Calculated properties

r2SCAN predicts that Na₅Ca₂N (R3̄m) has a resistivity at 300 K of a square wire 8 nm wide in r2SCAN of 14.1 μΩ cm.
ensemble Monte Carlo (on r2SCAN's valleys corrected by HSE06) gives Be2GeO4 (I-42d) (bands: hse06, direction: fastest, kelvin: 300, field: 100, length: 50) a maximum drift velocity of electrons of 2.21 10⁷ cm/s, a field at which electrons reach 90% of their maximum velocity of 760 kV/cm, a field at the electrons' peak velocity of 1200 kV/cm, a fall of the electrons' velocity between the field of its maximum and twice that field of 22 %, a drift velocity of electrons at 100 kV/cm of 0.99 10⁷ cm/s and a mean energy of electrons at 100 kV/cm of 0.058 eV.
phonons alone in PBEsol, at 300 K gives MnOs3B8 (P63/mmc) a mean free path of electrons at 300 K of 10.7 nm.
HSE06 gives HfVB₄ (Pbam) a volume of 9.1 Å³ per atom.
r2SCAN+rVV10 gives the (100) surface of As2S3 (C2) an ionization potential of 6.03 eV.
r2SCANh gives Ba2HgMoO6 (I4/m) (remark: without LO-TO splitting) a top optical phonon of 798 cm⁻¹.
r2SCAN predicts that Li2MgNbO2F3 (Imm2) has a net moment of 0.00 μB per atom.
r2SCAN gives gallium (Fm3̄m) a volume of 18.0 Å³ per atom. Experimentally, Ga (Cmcm) has a volume of 18.68 Å³/atom (257 K, diffraction).
HSE06 gives gadolinium metaborate (P1̄) a static permittivity of 6.7.
r2SCAN+D4 predicts that Cd₂Te₃I₄ (P3̄m1) has a volume of 36.2 Å³ per atom.
r2SCAN+rVV10 predicts that AuSbTe (C2/c) has an energy of formation of -0.12 eV per atom.
r2SCAN gives Mg₄B₇F (P3̄m1) a density of 2.69 g/cm³, an energy above competing phases of 41 meV/atom, a cohesive energy of 4.85 eV/atom and a states at Fermi level of 0.17 per eV per atom.